Within vdW-DF-cx, CdZnS2 [P-4m2] is found to have a V/N of 22.0 Å^3/atom.

triclinic Cu₂ZnGeS₃Te [P1, No. 1] (at 6 GPa) was studied in HSE06, where its V/N equals 19.3 Å^3/atom.

TiRuSi [Pnma] (+1% uniaxial strain along [010]) was studied in PET-MAD-S 1.6 (machine-learned potential), where its V/N equals 14.4 Å^3/atom. When unstrained TiRuSi (Ima2) is measured, the volume is 14.16 Å³/atom (diffraction).

Within PET-OMat-S (machine-learned potential), tetragonal Zr₄RuGa [P4/mcc, No. 124] is found to have a V/N of 20.3 Å^3/atom.

Within r²SCAN, monoclinic Ni₂Pd₅ [C2/m, No. 12] is found to have a V/N of 13.9 Å^3/atom.

triclinic Ag₂CuPO₄ [P1, No. 1] (-0.8% [001] uniaxial strain) was studied in PBEsol, where its V/N equals 12.4 Å^3/atom.

Within LAK, ZrTiNi2Si2 [R3m] is found to have a V/N of 15.7 Å^3/atom.

Within PET-OMAD-S+D3(BJ) (machine-learned potential), monoclinic C₂₈H₂₀F₄N₆ [P2₁/m, No. 11] (at 3 GPa) is found to have a V/N of 8.5 Å^3/atom. As measured, C28H20F4N6 (P21/m) at ambient pressure has a volume of 10.27 Å³/atom (150 K, diffraction).

rhombohedral IrCo₂Ni₂Al₅ [R3m, No. 160] was studied in PBEsol, where its V/N equals 12.0 Å^3/atom.

orthorhombic Cd₂SeS [Pmc2₁, No. 26] was studied in r²SCAN, where its V/N equals 27.2 Å^3/atom.

Within PBEsol, VFe [P4/mmm] is found to have a V/N of 11.6 Å^3/atom. In experiments on VFe (Pm-3m), the volume is 12.32 Å³/atom (diffraction).

Within r²SCAN, trigonal Fe₃Al₂Si [P-3m1, No. 164] (-1% (0001) biaxial strain) is found to have a V/N of 10.8 Å^3/atom.

Within HSE06+D3(BJ), C32H22Br2O2 [P-1] (at 2 GPa) is found to have a V/N of 9.0 Å^3/atom. In experiments on C32H22Br2O2 (P-1) at ambient pressure, the volume is 10.48 Å³/atom (153 K, diffraction).

tetragonal InAl₄N₄As [I-4, No. 82] was studied in r²SCAN, where its V/N equals 13.3 Å^3/atom.

rhombohedral CdHgS₂ [R3m, No. 160] (+1.5% (10-10) biaxial strain) was studied in r²SCAN, where its V/N equals 26.0 Å^3/atom.

Within SCAN+rVV10, tetragonal Li₂CaAsP [I4mm, No. 107] is found to have a V/N of 17.9 Å^3/atom.

Within r²SCAN, AuBiS2 [R-3m] is found to have a V/N of 21.7 Å^3/atom.

monoclinic CuS [C2/m, No. 12] was studied in PBEsol, where its V/N equals 14.8 Å^3/atom. In experiments on CuS (P63/mmc), the volume is 16.82 Å³/atom (55 K, diffraction).

cubic W₃Pt [Pm-3n, No. 223] (-1% (001) biaxial strain) was studied in PBEsol, where its V/N equals 15.3 Å^3/atom.

rhombohedral Cu₃Se₂ [R32, No. 155] was studied in HSE06, where its V/N equals 17.1 Å^3/atom. As measured, Cu3Se2 (P-421m) has a volume of 17.56 Å³/atom (diffraction).

ZnSe [Fm-3m] was studied in r²SCAN, where its V/N equals 18.8 Å^3/atom. Experimentally, ZnSe (F-43m) has a volume of 22.55 Å³/atom (diffraction).

Within vdW-DF2, cubic Zr₄Ni₅Ag₃Sn₄ [P-43m, No. 215] is found to have a V/N of 18.8 Å^3/atom.

Within optB88-vdW, Ca2HfGeO6 [I4/m] is found to have a V/N of 11.9 Å^3/atom.

Within r²SCAN, L12 Pd₃Sn (-2% (001) biaxial strain) is found to have a V/N of 15.7 Å^3/atom. In experiments on unstrained Pd3Sn (Pm-3m), the volume is 15.61 Å³/atom (diffraction).

Within PBEsol, tetragonal Mg₄Pt₃Cd [P4/mmm, No. 123] is found to have a V/N of 16.3 Å^3/atom.

tetragonal LiLuO₂ [I4₁/amd, No. 141] (+0.75% (110) biaxial strain) was studied in r²SCAN, where its V/N equals 12.0 Å^3/atom.

Within GFN1-xTB (tight binding), tetragonal In₈P₂As₄BiSb [I-42m, No. 121] is found to have a V/N of 29.9 Å^3/atom.

Within HSE06+D3, monoclinic BiSe₂ [C2/m, No. 12] (-2.4% [010] uniaxial strain) is found to have a V/N of 27.5 Å^3/atom.

monoclinic HfO₂ was studied in r²SCAN, where its V/N equals 11.4 Å^3/atom. In the lab, HfO2 (P21/c) shows a volume of 11.53 Å³/atom (diffraction).

cubic CrFeSi₂ [Fm-3m, No. 225] was studied in PBEsol, where its V/N equals 10.9 Å^3/atom.

Within r²SCAN+rVV10, orthorhombic SrPdNiAl₅ [Imm2, No. 44] is found to have a V/N of 18.0 Å^3/atom.

tetragonal Ti₄VIn₃ [I4/mmm, No. 139] (+1% [100] uniaxial strain) was studied in r²SCAN+SOC, where its V/N equals 17.9 Å^3/atom.